DFT results

* TlF in Pbcm: vdW-DF-cx volume per atom 21.0 Å³/atom; vs expt.: volume 21.68 Å³/atom (diffraction)
* B1 Se2 Ta2 in R$\bar{3}$m: r²SCAN+rVV10 volume per atom 17.8 Å³/atom